Simulation summary

Within GGA-PBEsol, orthorhombic Au1 Se1 Sr1 Te2 Y1 [No. 63] is found to have a volume of 27.3 Å³/atom.
Within GGA-PBEsol, AuInS2 [Pmn21] is found to have a formation energy of -0.26 eV/atom.
tetragonal Al4 Rh3 Ru1 [No. 123] was studied in GGA-PBEsol, where its bulk modulus equals 214 GPa.
orthorhombic Cs2 Pt3 Se4 [No. 69] was studied in SevenNet-l3i5 (machine-learned potential), where its volume equals 32.2 Å³/atom.
Within r²SCAN, monoclinic Bi2 Na1 Rb1 Te4 [No. 5] (remark: without LO-TO splitting) is found to have a highest zone-center phonon frequency of 138 cm-1.
rhombohedral Be5 S1 Te4 [No. 160] (ε_biax = +1% in the (10-10) plane) was studied in r²SCAN, where its lowest optical phonon at the zone centre (negative if imaginary) equals 49.50 cm⁻¹.
tetragonal Mo7 Ti1 [No. 123] (ε_biax = -2% in the (001) plane) was studied in HISS, where its energy relative to the unstrained cell equals 23.08 meV/atom and its mean in-plane stress, positive in tension equals -12.20 GPa.
Within HSE, tetragonal Cu1 Ge1 Ti2 [No. 123] (under biaxial strain of +1% in the (001) plane, other dimensions fixed) is found to have a density of states within about 0.2 eV of the Fermi level of 0.686 states/eV per atom, a mean Fermi velocity of 3.389 10⁵ m/s, an energy relative to the unstrained cell of 2.798 meV/atom and a mean in-plane stress, positive in tension of 2.851 GPa.
trigonal Al1 As3 Ga2 [No. 156] was studied in r²SCAN (remark: without LO-TO splitting), where its highest zone-center phonon frequency equals 383 cm-1.
orthorhombic F3 K1 Li2 [No. 71] (ε_biax = +0.8% in the (010) plane) was studied in HSE, where its lowest optical phonon at the zone centre (negative if imaginary) equals 123.8 cm⁻¹.
tetragonal Ga1 Li1 Te2 [No. 115] was studied in rSCAN, where its volume equals 29.7 Å³/atom.
Within HSEsol, triclinic B1 Cu2 In1 Se2 Te2 [No. 1] is found to have a mean electron effective mass of 0.14 m_e.
Within optB88-vdW, rhombohedral Br1 H1 N2 Sr4 [No. 166] is found to have a volume of 22.4 Å³/atom.
Within GGA-PBEsol, tetragonal Ge1 Nb2 Si1 V2 [No. 99] (remark: without LO-TO splitting) is found to have a highest zone-center phonon frequency of 408 cm-1.
orthorhombic Al3 Nb2 Pt1 [No. 65] was studied in PET-OMat-S (machine-learned potential), where its shear modulus (Hill average) equals 66.97 GPa, its Young's modulus (Hill average) equals 174.9 GPa, its Poisson's ratio (Hill average) equals 0.306, its longitudinal speed of sound in a polycrystal equals 5.499 km/s, its transverse speed of sound in a polycrystal equals 2.908 km/s and its elastic Debye temperature equals 383.0 K.
BaSrGe4Sb4 [P2/m] was studied in LDA, where its calculated band gap equals 0.00 eV.
Within AM05, tetragonal Hf1 N2 V1 [No. 141] (remark: not the ground state) is found to have a density of states within about 0.2 eV of the Fermi level of 0.782 states/eV per atom, a spin polarisation near the Fermi level of 49.12 % and a largest spin moment on one atom of 1.053 μB.
trigonal Pd1 S8 Sr1 V2 [No. 147] was studied in HSE, where its mean electron effective mass equals 0.73 m_e.
Within r²SCAN, rhombohedral In1 Li1 S2 [No. 166] is found to have a formation energy of -1.11 eV/atom.
CuCo2Al3 [P4/mmm] was studied in GGA-PBEsol, where its volume equals 11.8 Å³/atom.
Within r²SCAN, MoPt [Pmma] (-2.4% biaxial strain in the (010) plane) is found to have a volume of 14.7 Å³/atom.
Within GGA-PBEsol, monoclinic Na4 Ni5 Pd1 [No. 8] is found to have a density of states within about 0.4 eV of the Fermi level of 1.105 states/eV per atom, a spin polarisation near the Fermi level of -42.89 %, a shear modulus (Hill average) of 25.45 GPa, a Young's modulus (Hill average) of 66.62 GPa, a highest zone-centre vibration of the computed cell of 317.1 cm⁻¹ and a largest spin moment on one atom of 0.496 μB.
Within r²SCAN, rutile PbO2 is found to have a volume of 14.1 Å³/atom. In the lab, it shows a volume of 13.88 Å³/atom (diffraction).
Within PET-OMAD-S (machine-learned potential), orthorhombic Au3 Ca2 Ga1 [No. 25] is found to have a lowest optical phonon at the zone centre (negative if imaginary) of 48.35 cm⁻¹.
Within PET-OMat-S (machine-learned potential), rhombohedral Al1 Au1 Sr2 [No. 160] is found to have a formation energy of -0.48 eV/atom.
Within r2SCAN+SOC, monoclinic Au4 Cu1 In1 [No. 12] (lattice parameters set to Au4AgIn values) is found to have a density of states within about 0.2 eV of the Fermi level of 0.318 states/eV per atom.
Ba2Cu3AgO4 [C2/m] (+2% uniaxial strain along [010]) was studied in r²SCAN (remark: without LO-TO splitting), where its highest zone-center phonon frequency equals 627 cm-1.
Within r2SCAN+D3(BJ), 1T-ZrTe2 [No. 164] is found to have a lattice constant a of 3.986 Å, a lattice constant c of 6.708 Å, a density of 6.233 g/cm³, a mean distance to the nearest neighbour of 2.902 Å, a shortest distance from Zr to its first shell of neighbours of 2.902 Å and a longest distance from Zr to its first shell of neighbours of 2.902 Å. Experiment gives it a = 3.95 Å (CdI2 type) and a density of 6.38 g/cm³.
Ti2V2N3 [C2/m] was studied in GGA-PBEsol (remark: without LO-TO splitting), where its highest zone-center phonon frequency equals 688 cm-1.
orthorhombic As1 Ba2 Ca1 Na3 P2 [No. 38] (lattice parameters set to Na3Ba2CaP2Sb values) was studied in GGA-PBEsol (remark: doubtful), where its mean electronic relative permittivity equals 8.988 and its long-wavelength refractive index (mean over directions) equals 2.998.
orthorhombic Hf1 Li1 N1 O1 [No. 59] was studied in LDA (remark: doubtful), where its hole mass (harmonic mean over directions) equals 0.430 m_e.
tetragonal C2 Cu1 Na1 [No. 123] (under uniaxial strain of +0.5% in the [100] direction) was studied in r²SCAN (remark: doubtful), where its mean electronic relative permittivity equals 4.533 and its long-wavelength refractive index (mean over directions) equals 2.129.